Computed values

Q: What does PBE give for Ni3RhAl4 (space group Im-3m)?
A: The bulk modulus is 166 GPa.

Task: estimate the SCAN result for TaTi3C4 (space group Pm-3m).
Answer: computed band gap 0.0 eV

Experimentally, ZrC (Fm-3m) has a shear modulus of 170 GPa (cubic, 293 K, polycrystal average from single-crystal data), a Young's modulus of 400 GPa (B1), a C11 of 472 GPa (cubic, single crystal, 298 K) and a C12 of 100 GPa (rock salt (B1)).
Task: estimate the PBEsol result for rock-salt ZrC.
Answer: density of states within about 0.2 eV of the Fermi level 0.153 states/eV per atom, mean Fermi velocity 5.600 10⁵ m/s, shear modulus (Hill average) 170.9 GPa, Young's modulus (Hill average) 413.3 GPa, elastic constant C11 499.0 GPa and elastic constant C12 105.7 GPa

Q: What does PBEsol+D3(BJ) give for cubic K3Sb (space group Fm-3m) (remark: doubtful)?
A: The hole mass (harmonic mean over directions) is 0.380 m_e.

Q: What does PET-MAD-S 1.6 (machine-learned potential) give for RuWMo2 (space group Fm-3m) (remark: without LO-TO splitting)?
A: The top optical phonon is 169 cm⁻¹.

In experiments on unstrained CoSi2 (fluorite, Fm-3m), the resistivity is 15 μΩ cm (298 K, approximate).
Task: estimate the PBEsol result for fluorite-type CoSi2 (space group Fm-3m) (+1.5% uniaxial strain along [001]).
Answer: resistivity at 300 K 9 μΩ cm

Q: What does PBEsol give for defect chalcopyrite ZnGa2Te4 (space group I-4)?
A: The elastic Debye temperature is 207.1 K.

Q: What does PBEsol give for RbO3Br (space group R3m)?
A: The volume is 18 Å³ per atom.

Q: What does r²SCAN give for tetragonal SnP?
A: The resistivity times mean free path, ρλ (in the basal plane) is 8.912 10⁻¹⁶ Ω m² and the resistivity times mean free path, ρλ (along c) is 69.11 10⁻¹⁶ Ω m².

Task: estimate the PBEsol result for BaAlGeH (space group P3m1).
Answer: bulk modulus 51 GPa

Measurements on unstrained CuAlO2 (delafossite, R-3m) find a thermal conductivity of 3.5 W/(m K) (298 K, bulk material) and a thermal conductivity of 3.5 W/(m K) (298 K).
Task: estimate the PBEsol result for delafossite CuAlO2 (space group R-3m) (-2% biaxial strain in the (0001) plane).
Answer: lowest optical phonon at the zone centre (negative if imaginary) 149.8 cm⁻¹, mean lattice thermal conductivity at 300 K 78.87 W/(m K), lattice thermal conductivity across the c axis at 300 K 76.07 W/(m K) and mean lattice thermal conductivity at 300 K with a single isotope of each element 80.09 W/(m K)

Experimentally, Ba2ZnWO6 (Fm-3m) at ambient pressure has a = 8.118 Å (powder XRD).
Task: estimate the PBEsol result for Ba2ZnWO6 (space group Fm-3m) (under 8 GPa).
Answer: lattice constant a 7.957 Å, density 8.171 g/cm³, mean distance to the nearest neighbour 2.110 Å, shortest distance from W to its first shell of neighbours 1.915 Å, longest distance from W to its first shell of neighbours 1.915 Å and change in volume -4.812 %

Task: estimate the PET-OMAD-S (machine-learned potential) result for ordered ScSe0.5S0.5 (space group P4/mmm).
Answer: transverse speed of sound in a polycrystal 3.277 km/s and elastic Debye temperature 412.2 K

In the lab, unstrained HfPtSi (Pnma) shows a volume of 15.91 Å³/atom (diffraction).
Task: estimate the rSCAN result for HfPtSi (space group F-43m) ((111) biaxial strain, ε = +0.75%).
Answer: volume 19 Å³ per atom

Q: What does PBE give for L10 PdAg?
A: The density of states within about 0.2 eV of the Fermi level is 0.422 states/eV per atom and the mean Fermi velocity is 7.306 10⁵ m/s.

Task: estimate the PBEsol result for Pb (space group Fm-3m).
Answer: highest zone-centre vibration of the computed cell 69.17 cm⁻¹

Task: estimate the PBEsol result for WSi (space group Pm-3m).
Answer: density 12.64 g/cm³, mean distance to the nearest neighbour 2.625 Å, lattice constant a 3.031 Å and mean distance from the W site to its 8 nearest neighbours 2.625 Å

Q: What does rev-vdW-DF2 give for Rb2Sb2Al2O7 (space group P-3m1) (in the unit cell of K2Sb2Al2O7) (remark: doubtful)?
A: The hole mass (harmonic mean over directions) is 1.896 m_e.

Task: estimate the LAK result for Lu3TiN4 (space group Pm-3m) (remark: doubtful).
Answer: density of states within about 0.4 eV of the Fermi level 0.182 states/eV per atom

When unstrained AuIn2 (Fm-3m) is measured, the volume is 22.91 Å³/atom (diffraction).
Task: estimate the SevenNet-0 (machine-learned potential) result for AuIn2 (space group Fm-3m) (-1% uniaxial deformation along [001]).
Answer: volume 25 Å³ per atom

Task: estimate the GFN1-xTB (tight binding) result for ordered AgBr0.25Cl0.75 (space group Pm-3m).
Answer: bulk modulus 58 GPa

Q: What does PBEsol give for antifluorite Li2Se (space group Fm-3m) ((001) biaxial strain, ε = +1%)?
A: The Poisson's ratio (Hill average) is 0.187, the longitudinal speed of sound in a polycrystal is 4.861 km/s, the transverse speed of sound in a polycrystal is 3.017 km/s and the elastic Debye temperature is 379.3 K.

Q: What does LDA give for ZnSnSb2 (space group I-42d)?
A: The volume is 30 Å³ per atom.

When KCl (Fm-3m) is measured, the band gap is 8.68 eV (from Wannier series limit, n=1 and 2 lines, optical exciton series).
Task: estimate the PBE0 result for rock-salt KCl (space group Fm-3m).
Answer: computed smallest direct gap 7.348 eV